DFT results

When AuInGeS4 (space group I-4) is calculated with PET-OMAD-S+D3(BJ) (machine-learned potential), the Hill-averaged shear modulus G$_H$ is 13.77 GPa, the Young's modulus E in the Hill approximation is 37.23 GPa, the elastic modulus C$_{11}$ is 56.10 GPa, the elastic modulus C$_{12}$ is 27.04 GPa, the elastic modulus C$_{13}$ is 38.80 GPa and the elastic modulus C$_{33}$ is 61.96 GPa. We ran DFT-PBEsol on Sr$_4$Te$_3$ (space group R$\bar{3}$m) (remark: without LO-TO splitting) and found that its highest phonon wavenumber at q = 0 (without LO–TO splitting) is 149 1/cm. When Fe$_5$Al$_4$Ge (space group P4/mmm) is calculated with DFT-PBEsol, the average volume per atom is 11.5 Å^3/atom. We ran MVS on chalcopyrite copper gallium diselenide (space group I$\bar{4}$2d) and found that its computed E$_g$ is 1.30 eV. In experiments on CuGaSe2 (I-42d), the band gap is 1.68 eV (chalcopyrite). We ran DFT-PBEsol on WMoSi$_3$C$_5$ (space group R3m) (-4.5% (0001) biaxial strain) and found that its average volume per atom is 10.5 Å^3/atom. We ran DFT (LDA) on Cr$_2$FeGaN (space group P4/mmm) (+1.2% (001) biaxial strain) and found that its net magnetization is 0.29 μB per atom. When Ca$_2$PbCl$_6$ (space group P$\bar{3}$1m) (-0.75% (0001) biaxial strain) is calculated with HSE06+D3, the cell parameter a is 7.205 Å, the lattice parameter c is 5.936 Å, the theoretical density is 3.111 g cm⁻³, the nearest-neighbor distance averaged over all atoms is 2.766 Å, the shortest center-to-vertex distance in the Ca coordination polyhedron is 2.751 Å and the maximum first-shell Ca–neighbour separation r$_{max}$ is 2.751 Å. When BaNbO$_3$ (space group Pm$\bar{3}$m) (under 12 GPa) is calculated with DFT-r2SCAN, the average volume per atom is 13.0 Å^3/atom. Measurements on BaNbO3 (Pm-3m) at ambient pressure find a volume of 13.18 Å³/atom (diffraction). When FeCo$_2$Pd (space group P4/mmm) is calculated with MACE-MPA-0 (machine-learned potential), the bulk modulus B$_0$ is 177 GPa. When Sn2TiPbO6 (space group P4mm) is calculated with DFT-r2SCAN, the CBM effective mass is 0.41 m₀. When MgLa$_2$Zn$_3$Al$_4$ (space group P$\bar{4}$m2) is calculated with PET-OMAD-S (machine-learned potential), the formation enthalpy is -0.32 eV/atom. When FeCo$_2$Ni (space group P4/mmm) is calculated with DFT-r2SCAN, the net magnetization is 1.77 μB per atom. We ran DFT-r2SCAN on NaScRuH$_6$ (space group F$\bar{4}$3m) and found that its hole effective mass (harmonic mean over directions) is 5.544 m₀. We ran DFT-PBEsol on MnGaAl (space group P4$_2$/mmc) and found that its elastic modulus C$_{13}$ is 56.67 GPa, its elastic modulus C$_{33}$ is 315.4 GPa, its elastic modulus C$_{44}$ is 79.43 GPa, its largest single-site spin moment (m$_{max}$) is 1.407 μ_B, its Poisson's ratio ν$_H$ in the Hill approximation is 0.229 and its v$_L$ (polycrystal) is 6.337 km/s. When Sr2NiO4 (space group I4/mmm) (no spin) is calculated with DFT-PBEsol, the average volume per atom is 12.5 Å^3/atom. When VGa2 (space group P6222) is calculated with MACE-MPA-0 (machine-learned potential), the formation enthalpy is -0.13 eV/atom. We ran DFT-PBEsol on Cs$_4$Rb$_2$SbP (space group P$\bar{6}$m2) (using the Cs$_4$K$_2$SbP cell parameters) and found that its elastic modulus C$_{44}$ is 5.03 GPa, its Poisson's ratio ν$_H$ in the Hill approximation is 0.319, its v$_L$ (polycrystal) is 2.295 km/s, its transverse wave speed c$_T$ in a polycrystalline solid is 1.183 km/s and its Debye temperature derived from elastic moduli is 111.4 K. We ran DFT-HSE06 on Ti$_3$Co$_2$Al$_3$ (space group P$\bar{6}$2m) and found that its formation enthalpy is -0.38 eV/atom. We ran DFT-PBEsol on FeCo4In5 (space group P4/mmm) (+1.6% uniaxial strain along [110]) and found that its cell parameter a is 3.084 Å, its lattice parameter c is 15.59 Å, its theoretical density is 9.692 g cm⁻³, its nearest-neighbor distance averaged over all atoms is 2.661 Å, its shortest center-to-vertex distance in the Fe coordination polyhedron is 2.726 Å and its maximum first-shell Fe–neighbour separation r$_{max}$ is 3.199 Å. When NiPd3 (space group Cmmm) is calculated with DFT-r2SCAN, the bulk modulus B$_0$ is 178 GPa. When silicon carbide (space group P3m1) (+1% (11$\bar{2}$0) biaxial strain) is calculated with DFT (LDA), the CBM effective mass is 0.35 m₀. Experimentally, unstrained SiC (α, P63mc) has an electron mass of 0.6 m_e (averaged effective mass). When Cd3HgSe4 (space group Pmm2) is calculated with DFT-PBEsol (remark: doubtful: the gap is so narrow that the bands may be crossed or inverted), the computed E$_g$ is 0.10 eV. When Ta3Mo5 (space group R32) is calculated with LAK, the density of states within about 0.2 eV of the Fermi energy is 0.768 states/eV per atom. We ran SevenNet-l3i5 (machine-learned potential) on BaAgPbGa$_2$ (space group Imm2) and found that its average volume per atom is 26.6 Å^3/atom. We ran SG4 on LuNiIn$_2$ (space group Cmcm) (+2.4% (001) biaxial strain) and found that its density of states within about 0.2 eV of the Fermi energy is 0.410 states/eV per atom. When CoPt (space group Pmma) (under 20 GPa) is calculated with PBEsol+SOC, the net magnetization is 1.09 μB per atom. Experimentally, CoPt (tetragonal, P4/mmm) at ambient pressure has a saturation moment per atom of 1.18 μB. We ran DFT-r2SCAN on Ca$_4$Ni$_4$Pb (space group C2/m) and found that its formation enthalpy is -0.17 eV/atom. We ran OFR2 on MoPd$_3$Si$_5$ (space group P3m1) (remark: doubtful: it includes the strain energy of another functional's geometry) and found that its formation enthalpy is -0.09 eV/atom. When Pd$_3$Pt$_2$Ni$_3$ (space group R3m) is calculated with PBEsol+DMFT, the largest persistent d-electron local moment in the paramagnet is 0.605 μ_B, the instantaneous d-shell moment (maximum over sites) is 1.066 μ_B and the m*/m$_{band}$ is 2.033. We ran DFT-HSE06 on Cd3S2Te (space group Cc) and found that its formation enthalpy is -0.67 eV/atom. We ran DFT-PBEsol on CaLa2SiO6 (space group R-3) and found that its bulk modulus B$_0$ is 154 GPa. We ran DFT-PBEsol on 4H-germanium carbide (remark: without LO-TO splitting) and found that its highest phonon wavenumber at q = 0 (without LO–TO splitting) is 771 1/cm.